crystal & symmetry & system & method & remark & result & experiment \\
\hline
Mg3ZnGe2Si2N8 & P1 & - & PET-OMat-S (machine-learned potential) & - & volume per atom 11.4 Å3/atom & - \\
orthorhombic SiC (silicon carbide) & Imm2 & - & DFT (r2SCAN) & - & electron effective mass m* 0.31 m₀ & SiC (alpha, wurtzite, P63mc): electron mass 0.6 m_e (300 K) \\
rhombohedral Na1 S1 Sb1 Se1 & R3m & - & DFT (PBE) & doubtful & static ε_r 89.3 & - \\
orthorhombic HfNbTa4Si12 (hafnium niobium tantalum silicide) & I222 & - & LAK & - & DOS near E_F (about ±0.4 eV) 0.258 states/eV per atom & - \\
monoclinic ZrTi5N6 (zirconium titanium nitride) & C2/m & - & DFT (PBEsol) & - & closest atom–atom distance 2.047 Å & - \\
Ga2SeS & P3m1 & sheet, 2 layers & HSE06@PBE & - & calculated band gap 2.46 eV & - \\
LuNiZnIn & F-43m & (110) surface, 4.6 Å film & DFT (PBEsol) & doubtful & DOS near E_F (about ±0.2 eV) 0.670 states/eV per atom & - \\
monoclinic NbOI2 (niobium oxide diiodide) & C2 & freestanding sheet, number of layers: 3 & r2SCAN+D3(BJ) & - & VBM depth below vacuum 5.48 eV & - \\
RbAu4In2 & I4/mcm & (101) surface, 12.1 Å film & DFT (PBEsol) & - & electron work function 3.25 eV & - \\
monoclinic sodium hydroxide & - & (010) facet, 6.7 Å thin film & DFT (PBEsol) & - & calculated direct band gap 2.800 eV & - \\
MgAgLuB6 & Amm2 & - & PET-OMAD-S (machine-learned potential) & - & modulus of rigidity (Hill average) 59.53 GPa; VRH Young's modulus 158.7 GPa; highest Gamma-point phonon wavenumber of the calculated cell 829.9 cm-1; energy relative to the composition-weighted average of Mg2LuB6 and Ag2LuB6 in their Cmmm forms 3.144 meV per atom & - \\
W (tungsten) & - & film, in (110) orientation,, thickness ≈ 9 Å, Ta substituted for the outermost W & DFT (PBEsol) & - & mean NN distance 2.728 Å; z_max − z_min of the atomic positions 6.731 Å; substituent–host nearest-neighbor distance in the film 2.750 Å & - \\
orthorhombic TiIrO4 (titanium iridium oxide) & Cmmm & - & vdW-DF-cx & - & lowest ω_opt(Γ) (< 0 if imaginary) 12.04 cm-1 & - \\
tetragonal scheelite BVO & - & (001) facet, 8.8 Å thin film & DFT (PBE) & - & mean NN distance 1.841 Å; extent of the slab's atomic coordinates along the surface normal 7.599 Å; closest atom–atom distance 1.682 Å & - \\
orthorhombic Cd5 S2 Se2 Te1 & Imm2 & (100) facet, 4.3 Å thin film & DFT (PBEsol) & - & CBM depth below vacuum 3.74 eV & - \\
tetragonal Ge1 O8 Si1 Ta1 Y1 & I-4 & - & DFT (LDA) & - & formation energy from the elements -3.05 eV per atom & - \\
monoclinic Hf1 Mo2 Se1 Te7 W1 & Pm & - & rev-vdW-DF2 & - & DOS near E_F (about ±0.4 eV) 0.356 states/eV per atom; energy relative to the composition-weighted average of W2Mo2SeTe7 and Hf2Mo2SeTe7 in their Pm forms 7.837 meV per atom & - \\
rutile stannic oxide & P4_2/mnm & (100) facet, 4.8 Å thin film & DFT (r2SCAN) & doubtful: it includes the strain energy of another functional's geometry & γ_surf 1.46 J m-2 & - \\
trigonal ordered Ga0.75Al0.25N & P3m1 & (11-20) facet, 4.8 Å thin film & HSE06@PBE & - & calculated direct band gap 2.523 eV & Ga0.75Al0.25N (alloy, P63mc): band gap 3.95 eV (film, 106 nm, 300 K, spectroscopic ellipsometry) \\
orthorhombic ordered Hf0.5Ti0.5B & Pmn2_1 & - & r2SCAN+SOC & - & DOS near E_F (about ±0.2 eV) 0.449 states/eV per atom & - \\
trigonal C1 N2 Ti3 & P-3m1 & (10-10) facet, 7.8 Å thin film & DFT (LDA) & - & DOS near E_F (about ±0.2 eV) 0.402 states/eV per atom & - \\
CuAu-ordered In0.5Ga0.5P & P-4m2 & - & PET-MAD-S 1.6+D3(BJ) (machine-learned potential) & - & volume per atom 22.5 Å3/atom & - \\
cubic SnTe2 (tin ditelluride) & Pa-3 & - & DFT (PBEsol) & doubtful & DOS near E_F (about ±0.4 eV) 0.570 states/eV per atom & - \\
TiP-type hafnium phosphide & - & V_Hf^{×}, in the hafnium-rich limit, using a cell of 32 atoms & DFT (PBEsol) & - & defect formation energy 3.64 eV & - \\